Simulation summary

compound	space group	case	functional	remark	average volume per atom [Å³/atom]	experiment
TiPt2CoGe2	P-6m2	-	DFT (PBEsol)	-	14.2	-
SnAuPd2	Pmmm	-	PET-MAD-S 1.6 (machine-learned potential)	-	17.0	-
Sn2IrFeLa	I-4m2	-	DFT (PBEsol)	not the ground state	21.4	-
strontium indium oxide	Ama2	-	PET-OMAD-S+D3(BJ) (machine-learned potential)	-	16.9	SrIn2O4 (Pnma): volume 13.10 Å³/atom (diffraction)
ZrHfSTeSe2	Pm	-	rev-vdW-DF2	-	25.9	-
Al4P2AsSb	P3m1	-	PET-OMat-S (machine-learned potential)	-	23.6	-
Zn3Cd2MgTe6	Cm	(010)-plane biaxial strain: -1.5%	r2SCAN meta-GGA	-	31.0	-
W3NbS4Se4	P-6m2	-	rev-vdW-DF2	-	19.5	-